Calculated properties

red ZnP2, -0.75% uniaxial strain along [001] by r²SCAN (remark: without LO-TO splitting) → top optical phonon 483 cm⁻¹
ordered AgAlSeTe0.5S0.5 (space group P1, No. 1), at 2 GPa by GGA-PBEsol (remark: without LO-TO splitting) → top optical phonon 420 cm⁻¹
Pd3 W1 (space group I4/mmm, No. 139), +2% uniaxial strain along [110], other dimensions held by GGA-PBEsol (remark: without LO-TO splitting) → top optical phonon 229 cm⁻¹
Mo1 Pt1 Ta2 (space group Fm-3m, No. 225) by r²SCAN (remark: without LO-TO splitting) → top optical phonon 218 cm⁻¹
Cd2ZnTe3 (space group P3m1), +1% biaxial strain in the (0001) plane by r²SCAN (remark: without LO-TO splitting) → top optical phonon 177 cm⁻¹
Au1 Cs1 Hg1 Te2 (space group Cmme, No. 67) by MACE-MPA-0 (machine-learned potential) (remark: without LO-TO splitting) → top optical phonon 186 cm⁻¹
Ca1 In2 O4 (space group Cmcm, No. 63), +1.5% biaxial strain in the (100) plane by SevenNet-l3i5+D3(BJ) (machine-learned potential) (remark: without LO-TO splitting) → top optical phonon 580 cm⁻¹
hexagonal diamond Si (space group P6_3/mmc, No. 194), -1% uniaxial strain along [0001] by GGA-PBEsol (remark: without LO-TO splitting) → top optical phonon 509 cm⁻¹ [experiment: unstrained Si (4-layer polytype, P63/mmc): highest zone-centre phonon 516 cm⁻¹ (powder, Raman at room temperature)]
Ca1 F6 Na1 Rb2 (space group Fm-3m, No. 225) by HSE (remark: without LO-TO splitting) → top optical phonon 393 cm⁻¹
Co4 Sc1 Ti1 (space group F-43m, No. 216) by GGA-PBEsol (remark: without LO-TO splitting) → top optical phonon 362 cm⁻¹
Cu2 Hf3 (space group I4/mmm, No. 139), at 4 GPa by GGA-PBEsol (remark: without LO-TO splitting) → top optical phonon 197 cm⁻¹
Sc2InAl2N5 (space group R-3m) by GGA-PBEsol (remark: without LO-TO splitting) → top optical phonon 709 cm⁻¹
In1 Nb1 O4 (space group Cmcm, No. 63) by r²SCAN (remark: without LO-TO splitting) → top optical phonon 902 cm⁻¹ [experiment: In1 Nb1 O4 (P2/c): highest zone-centre phonon 817 cm⁻¹ (powder, Raman spectroscopy)]
K1 O2 Tl1 (space group R-3m, No. 166) by GGA-PBEsol (remark: without LO-TO splitting) → top optical phonon 415 cm⁻¹
Cu1 Ge1 Hg1 Na1 S1 Se3 (space group P1, No. 1), on the lattice of NaCuHgSnSSe3 by SevenNet-0 (machine-learned potential) (remark: without LO-TO splitting) → top optical phonon 317 cm⁻¹
Ga1 In1 S4 Sr1 (space group P4/nbm, No. 125) by HSE (remark: without LO-TO splitting) → top optical phonon 380 cm⁻¹